VTi3O8 in #115, -1.5% [001] uniaxial strain; GGA-PBE; largest local magnetic moment (spin contribution) 0.945 μ_B; strain energy 0.966 meV per atom; uniaxial tensile stress (negative in compression) -1.607 GPa
CoPd in #164, under biaxial strain of -3% in the (0001) plane, other dimensions fixed; GGA-PBE (remark: not the ground state); largest local magnetic moment (spin contribution) 1.814 μ_B; direction-averaged in-plane stress σ_ip (positive for tension) -15.41 GPa; vs expt.: unstrained CoPd (phase not stated): ordered moment 1.97 μB (for Co, neutron diffraction)
CrFeTl2F7 in #74; r2SCAN meta-GGA; largest local magnetic moment (spin contribution) 3.750 μ_B
Li2MnTa2O7 in Cmcm; PBE+U; largest local magnetic moment (spin contribution) 4.630 μ_B
VTiS2Se2 in #156; PBE+D3(BJ); largest local magnetic moment (spin contribution) 0.809 μ_B
Mn2CaSr2O7 in #63; r2SCAN meta-GGA; largest local magnetic moment (spin contribution) 2.760 μ_B
PbEuS2 in #166; PBEsol+U; largest local magnetic moment (spin contribution) 6.848 μ_B
Na2KCrF6 in Fm-3m; PBE+U; largest local magnetic moment (spin contribution) 2.811 μ_B
Ni2CdBr6, 2D sheet; GGA-PBEsol; largest local magnetic moment (spin contribution) 1.340 μ_B
FeZnSe2 in #115; rev-vdW-DF2; largest local magnetic moment (spin contribution) 2.835 μ_B
NbVO4 in #119, ↑↓↑↓ spin stacking of (101) planes; GGA-PBEsol; largest local magnetic moment (spin contribution) 1.524 μ_B; ΔE with respect to the FM-initialized state 63.98 meV per V atom
nickelous oxide (NiO) in #166, [11-20] axis strained by +3%, remaining dimensions unchanged; PBE+U; largest local magnetic moment (spin contribution) 1.719 μ_B; vs expt.: unstrained NiO (rhombohedral, R-3m): ordered moment 2 μB (for Ni, neutron diffraction)
ReTaSe3Te in #156, pressure: 6 GPa; DFT-LDA (remark: doubtful); largest local magnetic moment (spin contribution) 0.000 μ_B
magnesium chromite (MgCr2O4) in #141; revPBE; largest local magnetic moment (spin contribution) 2.380 μ_B; vs expt.: ordered moment 1.94 μB (for Cr, neutron diffraction)
chromium(III) nitride (CrN) in #139; revPBE; largest local magnetic moment (spin contribution) 2.619 μ_B; vs expt.: CrN (NaCl type): ordered moment 2.4 μB (for Cr, low temperature, neutron diffraction)
BaB2CrO6 in #148; r2SCAN meta-GGA; largest local magnetic moment (spin contribution) 2.350 μ_B
V2BaNa2O7 in #63; r2SCAN meta-GGA; largest local magnetic moment (spin contribution) 0.000 μ_B
V3MnLi2O8 in #160, pressure: 8 GPa; WC; largest local magnetic moment (spin contribution) 3.533 μ_B
MnC2O6 in #14, ↑↓↑↓ spin stacking of (001) planes; r2SCAN+D3(BJ); largest local magnetic moment (spin contribution) 2.992 μ_B; E − E_FM (FM-initialized reference) -7.86 meV per Mn atom
FeCsPO4 in #33; r2SCAN meta-GGA; largest local magnetic moment (spin contribution) 3.600 μ_B
Co5Fe4EuGe4 in #140; PBE+U; largest local magnetic moment (spin contribution) 6.720 μ_B
Fe3Ba2As4 in #72; GGA-PBE; largest local magnetic moment (spin contribution) 1.960 μ_B
Bi2MnTe4 in #166, [11-20] axis strained by -4.5%, remaining dimensions unchanged; PBE+D3(BJ); largest local magnetic moment (spin contribution) 4.116 μ_B; strain energy 16.17 meV per atom; uniaxial tensile stress (negative in compression) -3.892 GPa; vs expt.: unstrained Bi2MnTe4 (R-3m): ordered moment 4.04 μB (for Mn, 10 K, neutron powder diffraction)
α-manganese monotelluride; HSE06 hybrid DFT; largest local magnetic moment (spin contribution) 4.459 μ_B; vs expt.: ordered moment 5 μB (NiAs type, for Mn)
MoCo2Ba3O9 in #194; PBE+U; largest local magnetic moment (spin contribution) 0.000 μ_B
CeAu4Si2 in Cmmm, +3% biaxial strain in the (100) plane; GGA-PBE; largest local magnetic moment (spin contribution) 0.680 μ_B; direction-averaged in-plane stress σ_ip (positive for tension) 4.503 GPa
bismuth iron oxide (BiFeO3) in #160; r2SCAN meta-GGA; largest local magnetic moment (spin contribution) 4.151 μ_B; vs expt.: BiFeO3 (rhombohedrally distorted perovskite, R3c): ordered moment 4.11 μB (single crystal, for Fe)
FeV4SiC2 in #140; GGA-PBE; largest local magnetic moment (spin contribution) 1.620 μ_B
VCuMgF6 in #163; PBE+U; largest local magnetic moment (spin contribution) 1.960 μ_B
Ga2CrO4 in #227; GGA-PBE (remark: not the ground state); largest local magnetic moment (spin contribution) 2.962 μ_B
Sc2MnS4 in Fd-3m, +0.8% uniaxial strain along [001]; PW91; largest local magnetic moment (spin contribution) 4.492 μ_B; vs expt.: unstrained Sc2MnS4 (cubic spinel, Fd-3m): ordered moment 5.27 μB (single crystal, for Mn, 1.38 K, single-crystal neutron diffraction refinement)
Zn3Ni3MgO8 in #166; PBE+U; largest local magnetic moment (spin contribution) 1.660 μ_B